* Sr3IrN3 (strontium iridium nitride) (space group P63/m, hexagonal): DFT (r2SCAN) largest atomic moment 0.17 μB, magnetisation 0.08 T, size of the spin polarisation at Fermi level 67 %, lead of parallel spins over the best other order 9 meV per magnetic atom
* Tl2FeIF4 (space group Amm2): DFT (r2SCAN) largest atomic moment 3.90 μB, magnetisation 0.00 T, lead of parallel spins over the best other order -120 meV per magnetic atom
* PbThO3 (lead thorium oxide) (space group P4/mmm, tetragonal): DFT (r2SCAN) largest atomic moment 0.79 μB, magnetisation 0.14 T, size of the spin polarisation at Fermi level 62 %
* rhombohedral lanthanum ferrite: r2SCAN+U largest atomic moment 3.92 μB, magnetisation 0.00 T, lead of parallel spins over the best other order -252 meV per magnetic atom; vs expt.: LaFeO3 (Pnma): saturation magnetisation = 0.008294 T (weak ferromagnetism of canted antiferromagnet); LaFeO3 (orthorhombic perovskite, Pnma): ordered moment = 3.9 μB (for Fe)
* UHfC2 (uranium hafnium carbide) (space group P4/mmm, tetragonal): DFT (r2SCAN) largest atomic moment 0.68 μB, magnetisation 0.00 T, size of the spin polarisation at Fermi level 0.0 %, lead of parallel spins over the best other order -26.5 meV per magnetic atom
* TiVO2(OH)4 (space group C2): r2SCAN+rVV10 largest atomic moment 0.70 μB, magnetisation 0.00 T, lead of parallel spins over the best other order -1 meV per magnetic atom
* Li3FeO4 (lithium iron oxide) (space group Cmmm, orthorhombic): r2SCAN+U largest atomic moment 2.53 μB, magnetisation 0.00 T, size of the spin polarisation at Fermi level 0.0 %, lead of parallel spins over the best other order -5 meV per magnetic atom
* åkermanite-type Sr2FeSi2O7: DFT (r2SCAN) largest atomic moment 3.28 μB, magnetisation 0.00 T, lead of parallel spins over the best other order -5 meV per magnetic atom
* BaCoTi2O6 (space group Pmmm): r2SCAN+U largest atomic moment 2.50 μB, magnetisation 0.00 T, lead of parallel spins over the best other order -61 meV per magnetic atom
* Ti3Te (titanium telluride) (space group Pm-3n, cubic): r2SCAN+rVV10 (remark: the magnetic order is undecided) largest atomic moment 0.31 μB, magnetisation 0.23 T, size of the spin polarisation at Fermi level 25 %, lead of parallel spins over the best other order 1 meV per magnetic atom
* intermetallic Lu3YOs2 (space group P4/mmm, tetragonal): DFT (r2SCAN) (remark: the magnetic order is undecided) largest atomic moment 0.10 μB, magnetisation 0.02 T, size of the spin polarisation at Fermi level 3 %, lead of parallel spins over the best other order 2 meV per magnetic atom
* K2PtSb2 (space group Cmcm): r2SCAN+rVV10 (remark: the magnetic order is undecided) largest atomic moment 0.04 μB, magnetisation 0.02 T, size of the spin polarisation at Fermi level 5 %
* LiFeSe2 (lithium iron selenide) (space group I-42d, tetragonal): r2SCAN+rVV10 largest atomic moment 3.48 μB, magnetisation 0.00 T, lead of parallel spins over the best other order -456 meV per magnetic atom
* perovskite-type CeRh3B: DFT (r2SCAN) (remark: the magnetic order is undecided) largest atomic moment 0.30 μB, magnetisation 0.03 T, size of the spin polarisation at Fermi level 87 %, lead of parallel spins over the best other order 3 meV per magnetic atom
* intermetallic La6MgSn (space group Fm-3m, cubic): DFT (r2SCAN) largest atomic moment 0.13 μB, magnetisation 0.05 T, size of the spin polarisation at Fermi level 15 %
* Li2FeF5 (lithium iron fluoride) (space group Cm, monoclinic): r2SCAN+U largest atomic moment 4.01 μB, magnetisation 0.00 T, lead of parallel spins over the best other order -42 meV per magnetic atom
* intermetallic ThFe3Co2 (space group P6/mmm, hexagonal): DFT (r2SCAN) largest atomic moment 2.79 μB, magnetisation 1.31 T, size of the spin polarisation at Fermi level 60 %, lead of parallel spins over the best other order 113 meV per magnetic atom
* Ni2Po2Cl (space group P3m1, trigonal): DFT (r2SCAN) (remark: the magnetic order is undecided) largest atomic moment 1.54 μB, magnetisation 0.07 T, size of the spin polarisation at Fermi level 43 %, lead of parallel spins over the best other order 3 meV per magnetic atom
* Fe3Pt2Ga (space group Cmmm): r2SCAN+rVV10 largest atomic moment 3.07 μB, magnetisation 1.34 T, size of the spin polarisation at Fermi level 27 %, lead of parallel spins over the best other order 67 meV per magnetic atom
* Cr2Ti2CN3 (space group Imm2): DFT (r2SCAN) largest atomic moment 2.24 μB, magnetisation 0.79 T, size of the spin polarisation at Fermi level 71 %, lead of parallel spins over the best other order 5 meV per magnetic atom
* Mg2CoMoO6 (space group R3): r2SCAN+U largest atomic moment 2.58 μB, lead of parallel spins over the best other order -5 meV per magnetic atom
* BaRhH3 (barium rhodium hydride) (space group Pm-3m, cubic): DFT (r2SCAN) (remark: the magnetic order is undecided) largest atomic moment 0.07 μB, magnetisation 0.03 T, size of the spin polarisation at Fermi level 3 %, lead of parallel spins over the best other order 1 meV per magnetic atom
* La9Sn3C2 (lanthanum tin carbide) (space group P-3m1, trigonal): DFT (PBEsol) (remark: the magnetic order is undecided) largest atomic moment 0.04 μB, magnetisation 0.03 T, size of the spin polarisation at Fermi level 2 %
* KCrTe3 (potassium chromium telluride) (space group Cmcm, orthorhombic): r2SCAN+rVV10 (remark: the magnetic order is undecided) largest atomic moment 3.07 μB, magnetisation 0.22 T, size of the spin polarisation at Fermi level 77 %, lead of parallel spins over the best other order 0.4 meV per magnetic atom